{"compound": "ErSeF", "space_group": "P4/nmm", "system": "constrained to the ErSF lattice", "method": "HSE12s", "maximum local spin moment [μB]": 2.852}
{"compound": "BaCoSiO6", "space_group": "P312", "method": "HSE12s", "remark": "not the ground state; doubtful: the run may have ended in a false, metastable or unconverged electronic or spin state", "maximum local spin moment [μB]": 1.928}
{"compound": "Ba2GdTaO6", "space_group": "Fm-3m", "method": "DFT (r2SCAN)", "maximum local spin moment [μB]": 6.898}
{"compound": "Mg4MnSe2Te3", "space_group": "Imm2", "system": "constrained to the Cd4MnSe2Te3 lattice", "method": "hybrid DFT (HSE06)", "maximum local spin moment [μB]": 4.697}
{"compound": "NiSnO3", "space_group": "R-3", "system": "-1.5% uniaxial strain along [11-20]", "method": "r2SCAN+rVV10", "maximum local spin moment [μB]": 1.692}
{"compound": "CoFBr", "space_group": "P2_1/m", "system": "constrained to the CoFCl lattice", "method": "DFT (r2SCAN)", "maximum local spin moment [μB]": 2.604}
{"compound": "CsNdO2", "space_group": "R-3m", "system": "under an applied pressure of 2 GPa", "method": "r2SCAN+SOC", "maximum local spin moment [μB]": 2.649, "maximum magnitude of the site-projected orbital moment [μB]": 0.568}
{"compound": "MnS", "space_group": "I-4m2", "method": "DFT (r2SCAN)", "maximum local spin moment [μB]": 4.268, "expt.": "MnS (α, Fm-3m): ordered moment 5 μB (for Mn, 4.2 K)"}
{"compound": "AgCr2BiCl8", "space_group": "I422", "method": "hybrid DFT (HSE06)", "remark": "not the ground state; doubtful: two programs disagree under PBEsol", "maximum local spin moment [μB]": 3.604}
{"compound": "VSeBr", "space_group": "P2_1/m", "method": "revTPSS", "maximum local spin moment [μB]": 1.933}
{"compound": "BaIrSiO6", "space_group": "P312", "system": "+1% strain applied along the [11-20] axis", "method": "hybrid DFT (HSE06)", "maximum local spin moment [μB]": 1.357, "ΔE vs. the undeformed cell [meV atom⁻¹]": 0.741, "uniaxial normal stress (compression negative) [GPa]": 1.737}
{"compound": "BaSrCrTaO6", "space_group": "F-43m", "system": "under an applied pressure of 8 GPa", "method": "DFT (PBEsol)", "remark": "not the ground state", "maximum local spin moment [μB]": 2.340}
{"compound": "MnTiF6", "space_group": "Fm-3m", "system": "uniaxially strained by +2% along [111], zero transverse strain", "method": "LAK", "maximum local spin moment [μB]": 4.622}
{"compound": "CoCd2O3", "space_group": "Cc", "method": "hybrid DFT (HSE06)", "remark": "not the ground state", "maximum local spin moment [μB]": 2.576}
{"compound": "BaSr2NiO4", "space_group": "C2/c", "system": "under an applied pressure of 5 GPa", "method": "DFT (r2SCAN)", "maximum local spin moment [μB]": 1.355}
{"compound": "Mn2SnS4", "space_group": "Cmmm", "system": "+1.5% shear strain between [010] and [100]", "method": "rev-vdW-DF2+SOC", "maximum local spin moment [μB]": 4.164, "maximum magnitude of the site-projected orbital moment [μB]": 0.007}
{"compound": "La2CoNiO6", "space_group": "R-3", "method": "DFT (r2SCAN)", "maximum local spin moment [μB]": 1.470}
{"compound": "stannite-type CuMn2InSe4", "system": "(001) biaxial strain, ε = -2.25%", "method": "AM05", "maximum local spin moment [μB]": 4.112}
{"compound": "AgMnInS3", "space_group": "P1", "system": "ε_biax = +2% in the (001) plane, all other strains zero", "method": "hybrid DFT (HSE06)", "maximum local spin moment [μB]": 4.477, "ΔE vs. the undeformed cell [meV atom⁻¹]": 7.187, "average in-plane normal stress (+ tensile, − compressive) [GPa]": 2.317}
{"compound": "Ba2MnTeO6", "space_group": "Fm-3m", "method": "TM", "remark": "not the ground state", "maximum local spin moment [μB]": 4.442, "expt.": "ordered moment 4.34 μB (for Mn, 2.1 K, neutron powder diffraction)"}
{"compound": "Cs2KMoBrF5", "space_group": "I4mm", "method": "hybrid DFT (HSE06)", "remark": "doubtful: two programs disagree under PBEsol", "maximum local spin moment [μB]": 1.982}
{"compound": "MnZnSn2O6", "space_group": "R3", "method": "hybrid DFT (HSE06)", "maximum local spin moment [μB]": 4.397}
{"compound": "CaMgVI6", "space_group": "P312", "system": "+2% biaxial strain in the (0001) plane", "method": "DFT-LDA", "maximum local spin moment [μB]": 2.490}
{"compound": "ZrMoSe4", "space_group": "C2/m", "method": "HISS", "maximum local spin moment [μB]": 2.008}